Computed values

Compound & Symmetry & System & experiment & Functional & Remark & Result \\
\hline
In2CS & P3m1 & +2% biaxial strain in the (0001) plane & - & PBE0 & - & calculated minimum direct band gap 1.056 eV \\
Mg2PbSe3 & P-3m1, No. 164 & - & - & HSE & - & calculated minimum direct band gap 1.906 eV \\
ordered AlSb0.5As0.5 & P-4m2, No. 115 & - & - & DFT-LDA & - & B0 64 GPa \\
Ge4LiNi6 & R-3m, No. 166 & - & - & GGA-PBE & - & mean atomic volume 12.6 Å^3/atom \\
Al4P3As & Pm & - & - & GFN1-xTB (tight binding) & - & mean atomic volume 21.4 Å^3/atom \\
Al3Ni5Zn2 & P4/mmm, No. 123 & - & - & GGA-PBE & - & electronic density of states near the Fermi level (within about 0.2 eV) 0.509 states/eV per atom \\
orthorhombic perovskite barium plumbate & - & - & volume 15.44 Å³/atom (diffraction) & GGA-PBEsol & - & mean atomic volume 15.7 Å^3/atom \\
CrMoN4W2 & P3m1, No. 156 & biaxial ε∥ = +2%, (10-10) plane & - & GGA-PBE & doubtful & mean atomic volume 10.1 Å^3/atom \\